Computed values

Li<sub>3</sub>PaO<sub>4</sub> (space group I4/mmm); r²SCAN shifted to the HSE06 gap; onset of direct absorption at 1 per μm 5.68 eV; calculated onset above band gap 0.66 eV; onset of direct absorption at 10 per μm 5.93 eV; direct absorption at 589 nm 0.00 per μm; efficiency of an ideal solar cell 0.5 μm thick by direct absorption 0.0 %
Mg<sub>3</sub>Pd<sub>6</sub>Al (space group P2<sub>1</sub>/m); r2SCAN; resistivity times mean free path along worst axis 26.0 ×10⁻¹⁶ Ω m²
Cs<sub>3</sub>Ge<sub>2</sub>Cl<sub>7</sub> (space group I4/mmm); r²SCAN+rVV10 shifted to the HSE06 gap; calculated onset above band gap 0.00 eV; onset of direct absorption at 10 per μm 2.65 eV; direct absorption at 589 nm 6.5 per μm; efficiency of an ideal solar cell 0.5 μm thick by direct absorption 26.6 %
Zr<sub>6</sub>In<sub>2</sub>ON (space group I4/mmm); r2SCAN; mean Bader basin volume (Zr) 17.3 Å³; mean Bader basin volume (In) 28.6 Å³; mean Bader basin volume (O) 10.5 Å³; mean Bader basin volume (N) 12.1 Å³
YHfNi (space group P4/nmm); r2SCAN; elastic constant (C11) 143 GPa; elastic constant (C12) 62.4 GPa; elastic constant (C13) 65.7 GPa; elastic constant (C33) 145 GPa; elastic constant (C44) 29.8 GPa; elastic constant (C66) 43.8 GPa
MgNi<sub>3</sub>Si<sub>6</sub> (space group R-3m); r2SCAN; interband ε2 (3 eV) 19; interband ε2 (5 eV) 10
La<sub>2</sub>YMg<sub>2</sub> (space group Cmmm); r2SCAN; resistivity times mean free path along worst axis 30.7 ×10⁻¹⁶ Ω m²
BaGaAl (space group P4/nmm); r2SCAN; mean Bader basin volume (Ba) 32.2 Å³; mean Bader basin volume (Ga) 34.0 Å³; mean Bader basin volume (Al) 17.5 Å³
ZrNi<sub>6</sub>Sn (space group P4/mmm); r2SCAN; permittivity at 633 nm (ε1) -12; permittivity at 633 nm (ε2) 24
Au<sub>5</sub>Zn<sub>4</sub>Bi (space group P4/mmm); HSE06; calculated band gap 0.00 eV
KCaAlTe<sub>3</sub> (space group Cmcm); r²SCAN+rVV10; electrons per atom (filled shells, K 3p) 6.0; band centre from the valence band top (filled shells, K 3p) -13.91 eV; electrons per atom (filled shells, Al 3p) 1.9; electrons per atom (filled shells, Te 5s) 1.8; band centre from the valence band top (filled shells, Te 5s) -10.41 eV; electrons per atom (filled shells, Te 5p) 4.9
Ag<sub>2</sub>InGaTe<sub>4</sub> (space group I-4); HSE06; calculated band gap 1.13 eV [observed: AgGa0.5In0.5Te2 (alloy, I-42d): band gap = 1.16 eV (film, 295 K, optical absorption edge)]
Sr<sub>3</sub>LaSi<sub>8</sub> (space group P-4m2); r2SCAN; colour CIELAB (L*) 74; colour CIELAB (a*) 3; colour CIELAB (b*) 5; colour CIELAB (C*) 6
KTcF6 (space group Fm-3m); r2SCAN; volume 23.0 Å³ per atom
BaCu<sub>10</sub>P<sub>4</sub> (space group C2/m); r2SCAN; mean Bader charge (Ba) 1.29 e; mean Bader charge (Cu) 0.19 e; mean Bader charge (P) -0.81 e
Ba<sub>3</sub>PaZr<sub>2</sub>O<sub>9</sub> (space group P-3m1); r2SCAN; mean Bader charge (Ba) 1.57 e; mean Bader charge (Pa) 2.59 e; mean Bader charge (Zr) 2.64 e; mean Bader charge (O) -1.40 e